Mg2TiSiO6 (R3), +1.6% biaxial strain in the (10-10) plane by DFT (LDA) → calculated E_g 3.30 eV
VHfTaSe6 (P3m1) by optB88-vdW (remark: doubtful: it includes the strain energy of another functional's geometry) → ΔE_f -0.94 eV atom⁻¹
CoPtPdZn (Pmm2), biaxially strained by -2% in the (100) plane by DFT-PBE → cell parameter a 2.837 Å, length of lattice vector b 3.546 Å, unit cell dimension c 5.461 Å, ρ_calc 12.87 g cm⁻³, average nearest-neighbor distance 2.626 Å, minimum first-shell coordination distance d_min of Pd 2.641 Å
Sb (R-3m), initial symmetry P21/m by DFT-PBE (remark: doubtful) → near-Fermi-level density of states (DOS, window half-width ≈ 0.4 eV) 0.424 states/eV per atom
AlFe3O6 (R3) by PET-OMat-S (machine-learned potential) → single-crystal elastic constant C44 89.87 GPa, Poisson's ratio from the Hill-averaged bulk and shear moduli 0.294, polycrystalline longitudinal sound velocity 8.200 km s⁻¹, polycrystalline shear wave velocity 4.431 km s⁻¹, elastic-constant Debye temperature T_D 681.3 K
InTaAs2Cl2 (Pm) by PBE+D3(BJ) → cell parameter a 5.998 Å, length of lattice vector b 3.617 Å, unit cell dimension c 7.102 Å, ρ_calc 5.579 g cm⁻³, average nearest-neighbor distance 2.549 Å, β (conventional cell) 93.81 degrees
AgBP2S6, two-dimensional (2D) nanosheet, biaxially strained in plane by +1.5% by MACE-MPA-0 (machine-learned potential) (remark: without LO-TO splitting) → highest optical phonon frequency at Γ 633 cm⁻¹
InAlSb2 (P-4m2), keeping the GaAlSb2 lattice by PET-OMat-S (machine-learned potential) → single-crystal elastic constant C44 27.68 GPa, Poisson's ratio from the Hill-averaged bulk and shear moduli 0.363, polycrystalline longitudinal sound velocity 4.187 km s⁻¹, polycrystalline shear wave velocity 1.941 km s⁻¹, elastic-constant Debye temperature T_D 209.2 K
wurtzite GaAs, under biaxial strain of +2% in the (10-10) plane, other dimensions fixed by GFN1-xTB (tight binding) → lowest ω_opt(Γ) (< 0 if imaginary) 50.39 cm⁻¹
rutile SnO2, +0.75% [100] uniaxial strain by SevenNet-l3i5 (machine-learned potential) → atomic volume 12.6 Å³/atom; vs lab value: unstrained SnO2 (P42/mnm): volume = 11.92 Å³/atom (diffraction)
MgSn2O5 (Cmcm) by DFT-PBE (remark: doubtful: it includes the strain energy of another functional's geometry) → ΔE_f -1.88 eV atom⁻¹
pyrite-type NiAs2 (Pa-3) by DFT-r2SCAN → near-Fermi-level density of states (DOS, window half-width ≈ 0.4 eV) 0.217 states/eV per atom
BiSb3S6 (R3m) by PBE+D3 → hole effective mass m_h* harmonically averaged over directions 0.275 m_e, G_VRH 22.33 GPa, Young's modulus E in the Hill approximation 54.65 GPa, single-crystal elastic constant C11 94.79 GPa, single-crystal elastic constant C12 26.44 GPa
In2Al2PAs3 (Cm), -2.4% [010] uniaxial strain by DFT-PBEsol → cell parameter a 13.71 Å, length of lattice vector b 4.012 Å, unit cell dimension c 7.194 Å, ρ_calc 4.588 g cm⁻³, average nearest-neighbor distance 2.459 Å, minimum first-shell coordination distance d_min of P 2.395 Å
zinc-blende SiGe, biaxially strained by -1.5% in the (001) plane by SevenNet-0 (machine-learned potential) → lowest ω_opt(Γ) (< 0 if imaginary) 333.9 cm⁻¹
W2Pt (Fm-3m), on the lattice of W2Ni by SevenNet-l3i5 (machine-learned potential) → lowest ω_opt(Γ) (< 0 if imaginary) 167.0 cm⁻¹
GeHfO3 (Pm-3m), keeping the GeTiO3 lattice by DFT-PBEsol (remark: without LO-TO splitting) → highest optical phonon frequency at Γ 902 cm⁻¹
CSi5 (Imm2) by GFN1-xTB (tight binding) → G_VRH 59.53 GPa, Young's modulus E in the Hill approximation 151.8 GPa
RbYAl8 (C2/m) by DFT (LDA) → near-Fermi-level density of states (DOS, window half-width ≈ 0.2 eV) 0.274 states/eV per atom
VPt3Te8 (P2/m) by DFT-r2SCAN → total magnetic moment per atom 0.18 μB per atom
ZrNbRu2Si2 (Pm), 8 GPa by DFT-r2SCAN → near-Fermi-level density of states (DOS, window half-width ≈ 0.4 eV) 0.557 states/eV per atom
BaAgFeAs2 (F222) by PET-OMat-S (machine-learned potential) → G_VRH 20.15 GPa, Young's modulus E in the Hill approximation 52.48 GPa, Poisson's ratio from the Hill-averaged bulk and shear moduli 0.302, polycrystalline longitudinal sound velocity 3.323 km s⁻¹, polycrystalline shear wave velocity 1.770 km s⁻¹, elastic-constant Debye temperature T_D 206.2 K
MoSiC2 (R3m), biaxially strained by +2.4% in the (10-10) plane by DFT-PBE → near-Fermi-level density of states (DOS, window half-width ≈ 0.2 eV) 0.422 states/eV per atom, average band velocity magnitude at E_F 2.885 10⁵ m/s, E(ε) − E(0) 16.63 meV/atom, avg. in-plane stress (+ = tension) 9.307 GPa
MgHgSe2 (Pm), under biaxial strain of +1% in the (001) plane, other dimensions fixed by HSE06@PBE → calculated E_g 1.29 eV